compound & symmetry & case & functional & remark & result & measured \\
\hline
MgCrSb & P4/nmm & - & r2SCAN+rVV10 & - & ΔHf -0.28 eV per atom & - \\
LaAg3SnO5 & P2 & - & r2SCAN+rVV10 & - & volume 15.3 Å³ per atom & - \\
orthorhombic InN6Ta3 & Cmcm, orthorhombic & - & DFT-r2SCAN & - & ΔHf -0.82 eV per atom & - \\
orthorhombic MoO6Sc2 & Pbca, orthorhombic & - & DFT-r2SCAN & - & ρ 4.61 g/cm3; ΔE vs. competing phases 13 meV atom⁻¹; atomisation energy per atom 6.51 eV per atom & - \\
orthorhombic ordered Cd0.5Zn0.5S(1 1 0) surface & Pmc21, orthorhombic & - & DFT-r2SCAN & - & E_vac − E_VBM 6.17 eV & - \\
monoclinic CoCu2O5Sc & P21, monoclinic & - & r2SCAN+U & - & ρ 5.38 g/cm3; ΔE vs. competing phases 71 meV atom⁻¹ & - \\
cubic Mo2O5Zr & Pm-3n, cubic & - & DFT-r2SCAN & - & net spin moment 0.00 μ_B/atom & - \\
monoclinic O5RuV2 & P2/c, monoclinic & - & r2SCAN+U & - & ΔHf -2.02 eV per atom & - \\
orthorhombic O5Pd3Sn & Pmmm, orthorhombic & - & r2SCAN+rVV10 & - & ΔHf -0.75 eV per atom & - \\
Mo4Fe4GeSi3 & Pmn21 & (210) surface & DFT-r2SCAN & - & surface formation energy 2.29 J m-2 & - \\
Co3Si & P63/mmc & - & DFT-r2SCAN & - & shear modulus G 78 GPa; tensile modulus 209 GPa & - \\
trigonal La3Ni26(01-11) surface & P-3m1, trigonal & - & DFT-r2SCAN & - & surface formation energy 1.99 J m-2 & - \\
HfCo3 & R-3m & - & DFT-r2SCAN & - & ρ 11.27 g/cm3; ΔE vs. competing phases 50 meV atom⁻¹; atomisation energy per atom 5.33 eV per atom; total DOS at the Fermi energy 0.99 per eV per atom & - \\
Ti2MoFe6 & R-3m & - & DFT-r2SCAN & - & shear modulus G 93 GPa; tensile modulus 233 GPa & - \\
triclinic BCoO6W & P-1, triclinic & - & r2SCAN+U & - & ΔHf -1.93 eV per atom & - \\
tetragonal CHfMnV & I4mm, tetragonal & - & DFT-r2SCAN & - & shear modulus G 119 GPa; tensile modulus 282 GPa & - \\
Ti6Al2N & I4/mmm & (001) surface & DFT-r2SCAN & - & surface formation energy 1.91 J m-2 & - \\
monoclinic O2Sb & Cc, monoclinic & - & DFT-r2SCAN & - & computed direct gap Eg^dir 2.74 eV & O2Sb (Pna21): band gap = 3.26 eV (powder, UV-vis absorption at room temperature) \\
Ba2Fe2O5 & P1 & - & DFT-r2SCAN & - & ρ 5.68 g/cm3; ΔE vs. competing phases 15 meV atom⁻¹; atomisation energy per atom 5.40 eV per atom & - \\
Pt2GaB2 & R-3 & - & DFT-r2SCAN & - & net spin moment 0.00 μ_B/atom & - \\
ScIn5S4 & P-3 & - & r2SCAN+rVV10 & - & ρ 4.79 g/cm3; ΔE vs. competing phases 57 meV atom⁻¹; atomisation energy per atom 3.82 eV per atom; total DOS at the Fermi energy 0.14 per eV per atom & - \\
tetragonal Cd3Fe4Ga4MnS16 & P-42m, tetragonal & - & DFT-HSE06 & the magnetic order is undecided & largest local moment 4.29 μB; saturation magnetisation μ_0M_s 0.09 T; magnetic energy difference ΔE = E_other − EFM (lowest-energy other order) -321 meV per magnetic atom & - \\
monoclinic Mn2O5W & C2/m, monoclinic & - & r2SCAN+U & - & ρ 6.01 g/cm3; ΔE vs. competing phases 89 meV atom⁻¹ & - \\
tetragonal Al4Pt7Y & I4/mmm, tetragonal & - & DFT-r2SCAN & - & computed energy band gap 0.00 eV & - \\
Ti2Co3RhIn2 & P-4m2 & - & DFT-r2SCAN & - & shear modulus G 80 GPa; tensile modulus 206 GPa & - \\
tetragonal AgHg2InTe4 & P-42m, tetragonal & - & HSEsol & - & volume 33.4 Å³ per atom & - \\
tetragonal AsCdNa(0 0 1) surface & P4/nmm, tetragonal & - & DFT-r2SCAN & - & surface formation energy 0.27 J m-2 & - \\
triclinic Cs4CuGaTe4 & P-1, triclinic & - & DFT-HSE06 & - & computed energy band gap 1.68 eV & - \\
tetragonal Bi10CoLa10Pd & P-4, tetragonal & - & DFT-r2SCAN & the magnetic order is undecided & net spin moment 0.08 μ_B/atom & - \\
GaTiO3 & Pbam & - & r2SCAN+U & - & computed energy band gap 1.26 eV & - \\
cubic MgSe & F-43m, cubic & - & r2SCAN+rVV10 & - & shear modulus G 11 GPa; tensile modulus 29 GPa & - \\
trigonal AlFeMgS4 & P3m1, trigonal & - & r2SCAN+rVV10 & - & volume 20.4 Å³ per atom & - \\